1. RhAl8(100) surface (space group I4/mmm, #139), 16.8 Å thick: hybrid DFT (HSE06) calculated energy band gap 0.00 eV
2. Gd2OS2(110) surface (space group P2_1/c, #14), 10.6 Å thick: DFT (PBEsol) calculated energy band gap 1.26 eV
3. Ta2NbAsP2(010) surface (space group Amm2, #38), 19.9 Å thick: vdW-DF3-opt1 calculated energy band gap 0.00 eV
4. Mg2LaAu4Zn (space group R-3m), (11-20) surface, 6.8 Å film: hybrid DFT (HSE06) calculated energy band gap 0.00 eV
5. FeNi2O4 (space group Fd-3m, #227): DFT (PBEsol) (remark: doubtful) calculated energy band gap 0.00 eV
6. Pb4SnSe4Te (space group R-3m, #166): hybrid DFT (HSE06) calculated energy band gap 0.62 eV; vs experimental value: Pb4SnSe4Te (alloy, Fm-3m): band gap 0.14 eV (300 K, handbook value)
7. In8Sn(001) surface (space group I4/mmm, #139), 5.0 Å thick: DFT (r2SCAN) calculated energy band gap 0.00 eV
8. Sc4C2SSe(11-20) surface (space group P-6m2, #187), 8.6 Å thick: HISS+SOC calculated energy band gap 1.23 eV